Within r2SCAN+SOC, the (100) surface of Ir3RhIn4 (I4/mmm) (11.4 Å film) is found to have an electron work function of 4.77 eV.
A (11-20) film of PdNi (approximately 8 Å thick, with Pt on the outermost Pd sites) was studied in HSE03, where its electron work function equals 4.71 eV.
Within DFT-PBEsol, a neutral V-on-Mn antisite in a sheet of VMn3Te8 (36-atom cell) is found to have an electron work function of 4.68 eV.
Within DFT-PBEsol, a (10$\bar{1}$1) slab of TaNiSi (#166) (9.9 Å thick) is found to have an electron work function of 4.80 eV.
Within DFT (LDA), the (100) surface of Ti3Al (I4/mmm) (3.9 Å film) is found to have an electron work function of 3.90 eV.
Within HISS, a (110) slab of NiAuSn$_3$ (#14) (9.2 Å thick) is found to have an electron work function of 4.30 eV.
A (010) slab of Ni$_5$Ge (#65) (15.5 Å thick) was studied in DFT-PBEsol, where its electron work function equals 5.02 eV.
Within DFT-r2SCAN, a (100) slab of NiFe (#129) (6.1 Å thick) is found to have an electron work function of 4.15 eV.
Within DFT-PBEsol, a (111) slab of Fr$_2$TaCl$_6$ (#225) (18.0 Å thick) is found to have an electron work function of 3.22 eV.
A (100) slab of VCr$_5$ (#65) (12.0 Å thick) was studied in TM, where its electron work function equals 4.90 eV.
Within DFT (LDA), a sheet of TiNbSe (P4/nmm) (1 layer) is found to have an electron work function of 4.54 eV.
The (100) surface of Sr2In3Bi2 (C2/m) (5.6 Å film) was studied in DFT-r2SCAN (remark: doubtful), where its electron work function equals 3.36 eV.
Within DFT-PBEsol, a (0001) slab of CoNi$_2$Al$_4$ (#166) (12.9 Å thick) is found to have an electron work function of 4.32 eV.
Within r2SCAN+rVV10, a (100) slab of Co$_4$Ni$_5$ (#139) (11.0 Å thick) is found to have an electron work function of 4.66 eV.
Within vdW-DF2, the (101) surface of La4PdZn (P4/mcc) (9.3 Å film) is found to have an electron work function of 3.26 eV.
Within DFT (LDA), the (010) surface of Sc2SbBi (Pbcm) (10.8 Å film) is found to have an electron work function of 4.92 eV.
Within DFT-r2SCAN, a (100) slab of Ta$_8$Ag (#139) (9.6 Å thick) is found to have an electron work function of 3.89 eV.
Within DFT (LDA), a sheet of NbW2MoS8 (Pm) (2 layers) is found to have an electron work function of 5.93 eV.
Within DFT-r2SCAN, a (110) slab of Sc$_4$ZrPd$_5$ (#123) (9.1 Å thick) is found to have an electron work function of 3.61 eV.
Within DFT-r2SCAN, a (110) slab of InSnBi (#216) (5.2 Å thick) is found to have an electron work function of 4.30 eV.
A (0001) slab of ZrCu$_3$ (#194) (10.4 Å thick) was studied in r2SCAN+SOC, where its electron work function equals 4.25 eV.
A cobalt substitutional on titanium (Co$_{Ti}$) in a sheet of TiZrTaSe$_6$ (1 out of 4) was studied in DFT-r2SCAN, where its electron work function equals 5.17 eV.
The (001) surface of VIr2Al8 (Immm) (5.5 Å film) was studied in TM, where its electron work function equals 4.53 eV.
Within DFT (LDA), a (101) slab of MoRh$_3$Zn$_2$ (#123) (5.4 Å thick) is found to have an electron work function of 4.56 eV.
A (110) slab of Nb$_8$Ni (#139) (13.5 Å thick) was studied in DFT-r2SCAN, where its electron work function equals 4.65 eV.
A (10$\bar{1}$1) slab of CaMg$_3$ (#194) (15.7 Å thick) was studied in DFT-PBEsol, where its electron work function equals 3.50 eV.
Within HSEsol, a (11$\bar{2}$0) slab of HfTiNi$_2$ (#166) (8.3 Å thick) is found to have an electron work function of 3.91 eV.
Within DFT-HSE06, a (110) slab of Nb$_3$In (#123) (7.2 Å thick) is found to have an electron work function of 4.62 eV.
Within DFT-r2SCAN, a (10$\bar{1}$0) slab of Mg$_3$La$_3$Pt$_2$Pd (#189) (19.8 Å thick) is found to have an electron work function of 2.67 eV.
The (001) surface of AgAl (Fd-3m) (8.0 Å film) was studied in DFT-HSE06, where its electron work function equals 4.26 eV.
A sheet of TaSe$_2$ (#64) (2-layer slab) was studied in r2SCAN+D3(BJ), where its electron work function equals 5.57 eV. Experiment gives TaSe2 (P63/mmc) a work function of 5.5 eV (film, 4 layers, in-situ ultraviolet photoemission).
Within DFT (LDA), a (101) slab of MoCo$_3$Al$_2$ (#123) (10.5 Å thick) is found to have an electron work function of 4.39 eV.